[PBE+D3(BJ)] BiSb3Se4Te2 [Pm], sheet, 1 layer: ionization energy = 5.53 eV
[PBEsol] monoclinic RbSO2F [P21/m], (0 0 1)-oriented surface, d_slab = 20.4 Å: ionization energy = 6.29 eV
[HSE06] zinc-blende HgSe, (1 1 0)-oriented surface, d_slab = 10.9 Å: ionization energy = 5.76 eV; vs measured: HgSe (F-43m): ionisation energy 5.8 eV (photoelectric threshold)
[PBEsol+D3(BJ)] In2SeS [P-3m1], sheet, 3 layers (remark: doubtful): ionization energy = 5.89 eV
[r2SCAN+D3(BJ)] rhombohedral B4N3P [R-3m], 2D sheet, 1 layer thick (remark: doubtful): ionization energy = 6.03 eV
[rev-vdW-DF2] rhombohedral GeBiSbTe4 [R3m], 2D sheet, 2L (remark: doubtful): ionization energy = 4.85 eV
[r2SCAN] alpha-cristobalite SiO2, (1 0 0)-oriented surface, d_slab = 5.0 Å: ionization energy = 8.93 eV; vs measured: SiO2 (amorphous): ionisation energy 9.4 eV
[PBEsol] GaAs, (110)-oriented film, approximately 8 Å thick, with N on the outermost As sites: ionization energy = 4.97 eV
[HSE03] hexagonal InGaTe2 [P63mc], 2D sheet, 2L (remark: doubtful): ionization energy = 5.16 eV
[PBE] rhombohedral Pb5S4Se [R-3m], (11-20)-oriented surface, d_slab = 8.6 Å: ionization energy = 4.67 eV
[PBE] monoclinic Zn3STe2 [Cm], (0 1 0)-oriented surface, d_slab = 6.3 Å: ionization energy = 5.26 eV
[PBE+D3(BJ)] monoclinic Sb2SeTe2 [Pm], 2D sheet, 2L (remark: doubtful): ionization energy = 4.97 eV
[HSE06@PBE] tetragonal CsKF2 [P4/mmm], (1 1 0)-oriented surface, d_slab = 5.7 Å: ionization energy = 6.81 eV
[optB88-vdW] rhombohedral BiSbBr6 [R3], 2D sheet, 1 layer thick: ionization energy = 7.26 eV
[PBE] 1T-SnSe2, 2D sheet, 3L: ionization energy = 5.70 eV
[PBE] CuPt-ordered GaAlAs2, (11-20)-oriented surface, d_slab = 6.1 Å: ionization energy = 5.20 eV
[r2SCAN] monoclinic HfSe2 [P21/c], (0 0 1)-oriented surface, d_slab = 6.5 Å: ionization energy = 6.31 eV
[PBEsol] Pb2Sn2S3O, 2D sheet: ionization energy = 4.32 eV
[HSE06@PBE] r-BN, 2D sheet, 1 layer thick: ionization energy = 6.63 eV
[PBEsol] In5GaTe5Se, 2D sheet: ionization energy = 5.49 eV
[PBE] cinnabar-type CdTe, (10-10)-oriented surface, d_slab = 5.3 Å: ionization energy = 5.15 eV; vs measured: CdTe (F-43m): ionisation energy 5.8 eV
[PBE] o-HfO2 [Pca21], (1 0 0)-oriented surface, d_slab = 7.8 Å: ionization energy = 7.23 eV
[PBE] trigonal Al2NP [P3m1], (11-20)-oriented surface, d_slab = 3.5 Å: ionization energy = 5.73 eV
[PBEsol] β-BeO, (0 0 1)-oriented surface, d_slab = 8.1 Å: ionization energy = 7.04 eV
[HSE06@PBE] trigonal Cd2SSe [P3m1], (11-20)-oriented surface, d_slab = 8.6 Å: ionization energy = 6.59 eV
[r2SCAN] rhombohedral Ga4AlP2As3 [R3m], (11-20)-oriented surface, d_slab = 3.9 Å: ionization energy = 5.63 eV
[PBE0@PBE] β-GaAlO3, (1 0 0)-oriented surface, d_slab = 11.8 Å: ionization energy = 8.57 eV
[PBE] rhombohedral Sn3S2Se4 [R3], 2D sheet, 1 layer thick (remark: doubtful): ionization energy = 6.21 eV
[LDA] Ge2SSe [Cm], (010) surface, 5.8 Å film: ionization energy = 5.12 eV; vs measured: Ge2SSe (alloy, Pnma): ionisation energy 5.6 eV (XPS)
[MS2] argutite (GeO2), (0 0 1)-oriented surface, d_slab = 4.4 Å: ionization energy = 7.26 eV
[LDA] orthorhombic WMoS4 [Pmmn], 2D sheet, 2L: ionization energy = 5.53 eV
[LDA] trigonal MgCd2ZnO4 [P3m1], (11-20)-oriented surface, d_slab = 5.1 Å: ionization energy = 5.68 eV